Calculated properties

Compound & Symmetry & Case & Theory & Remark & Result & experimental value \\
\hline
face-centered cubic Cd & - & - & DFT (r2SCAN) & - & volume 21.8 Å³/atom & Cd (P63/mmc): volume = 21.59 Å³/atom (diffraction) \\
tetragonal Li4PH & No. 88 & (001) facet, 12.1 Å slab & HSE06@PBE & - & calculated band gap 2.06 eV & - \\
tetragonal SrCu2Sb2 & No. 129 & (100) facet, 9.2 Å slab & MACE-MPA-0 (machine-learned potential) & - & surface energy 0.52 J/m2 & - \\
monoclinic ordered YTa0.5Nb0.5O4 & No. 5 & neutral vacant yttrium site (site 1 of 2), 24-atom host supercell, chemical potentials taken from the elemental phases & SevenNet-l3i5 (machine-learned potential) & - & defect formation energy 13.91 eV & - \\
Cr & - & (001) film, about 10 Å thick, with Ni for the outermost Cr & DFT (PBE) & doubtful & mean distance to the nearest neighbour 2.447 Å; height between the outermost atoms 8.410 Å; distance from a replaced site to the nearest atom of the rest of the film 2.443 Å & - \\
tetragonal MgGePb2N4 & No. 82 & neutral vacant germanium site, 32-atom supercell & DFT (PBE) & - & density of states within about 0.4 eV of the Fermi level 0.220 states/eV per atom & - \\
tetragonal BeZnO2 & No. 122 & gold atom occupying a beryllium lattice site, sublattice concentration 1/8 & DFT (PBE) & - & lattice constant a 4.335 Å; lattice constant c 8.379 Å; mean distance from the doped site to its 4 nearest neighbours 2.194 Å; change in volume per atom 6.123 % & - \\
orthorhombic MoGe2 & No. 62 & tungsten atom occupying a molybdenum lattice site, x_W = 25% & DFT (PBEsol) & - & lattice constant a 6.332 Å; lattice constant b 3.437 Å; lattice constant c 8.545 Å; mean distance from the doped site to its 9 nearest neighbours 2.664 Å; change in volume per atom 0.162 % & - \\